Computed values

- Cu$_2$Be$_3$O$_5$ (space group I$\bar{4}$m2, #119): r²SCAN+U mass density 4.67 g/cm³, decomposition energy (negative if stable) 31 meV atom⁻¹
- ordered W$_{0.75}$Mo$_{0.25}$C (space group Imm2, #44): DFT-r2SCAN bulk modulus 394 GPa
- ZrTl(001) surface (space group Cmcm, #63): DFT-r2SCAN work function Φ 4.0 eV
- LiSrCdAsS (space group P$\bar{3}$m1, #164): DFT-HSE06 calculated band gap 1.9 eV
- WCoP (space group Pnma, #62): DFT-r2SCAN bulk modulus 291 GPa
- Rb12Sc3In11O26 (space group R3): DFT-r2SCAN optical dielectric constant calculated with r2SCAN 3.89
- CuGaAlO3(OH) (space group Pmn21): the RPA on parting layers (on PBEsol's orbitals, with r²SCAN+D4's spacing and relaxation) exfoliation energy in the random phase approximation 72.5 meV/Å^2
- LaRh$_2$Si$_2$(001) surface (space group I4/mmm, #139): DFT-r2SCAN surface energy σ 1.4 J/m2
- RbB$_4$N$_4$ (space group P$\bar{6}$m2, #187): DFT-r2SCAN heat of formation -1.2 eV atom⁻¹
- cubic barium tin oxide: DFT-r2SCAN calculated E$_g$ (direct) 2.04 eV; vs measured: smallest direct gap = 3.1 eV (cubic perovskite, single crystal, optical transmission)
- Y$_7$Cu$_{16}$GaO$_{32}$ (space group P2, #3): DFT-HSE06 volume 11 Å³/atom
- Ba2SbBr (space group R-3m): DFT-r2SCAN heat of formation -1.8 eV atom⁻¹
- A15 trimolybdenum silicide (space group Pm$\bar{3}$n, #223): DFT-r2SCAN modulus of rigidity 141 GPa, elastic modulus (E) 360 GPa; vs measured: Young's modulus = 304.11 GPa
- ordered K$_{0.75}$Na$_{0.25}$Ir$_2$ZnGe$_2$ (space group P4mm, #99), element: Ge: DFT-r2SCAN mean screening shift of the Ge 3d5/2 core level -0.22 eV
- InGa3N4 (space group I-42m): r²SCAN+rVV10 mass density 6.45 g/cm³, decomposition energy (negative if stable) 36 meV atom⁻¹, atomisation energy per atom 4.40 eV atom⁻¹
- Ti$_2$V$_3$Tc$_4$ (space group P$\bar{3}$m1, #164): DFT-r2SCAN volume 14 Å³/atom